First-principles data

Formula, Symmetry, Case, Functional, Remark, Result, experiment
GeSb, C2/m, -, r2SCAN+rVV10, -, average frequency weighted by the Ge partial VDOS 176 cm^-1; average frequency weighted by the Sb partial VDOS 114 cm^-1, -
ZnMg2Sb2, Ibam, -, DFT (r2SCAN), -, u_rms(Sb) along a at 298 K 0.124 angstrom; root mean square displacement (RMSD) of Sb along the crystallographic b axis at 298 K 0.122 angstrom; u_rms of Sb along c at 298 K 0.126 angstrom, -
bismuth chromite (BiCrO3), C2/c, -, r2SCAN+U, -, cell volume per atom 11.9 A^3/atom, "volume 11.77 Å³/atom (80 K, diffraction)"
3R-Lu2CCl2, -, p-type conduction, r2SCAN + SOC, "The undoped crystal's own electrons and holes change the coefficient by 10 μV/K or more up to 10¹⁹ per cm³ at 900 K, and the second set's often at heavier doping and lower temperature too. Those values hang on the gap, and on giving electrons and holes the same relaxation time. r2SCAN usually makes a gap too narrow. HSE06 gives these bands a gap of 1.68 eV", "Seebeck coefficient (1e+18 cm⁻³ doping, 600 K) 816 uV/K; Seebeck coefficient (1e+19 cm⁻³ doping, 600 K) 618 uV/K; Seebeck coefficient (1e+20 cm⁻³ doping, 600 K) 421 uV/K; Seebeck coefficient (1e+21 cm⁻³ doping, 600 K) 231 uV/K", -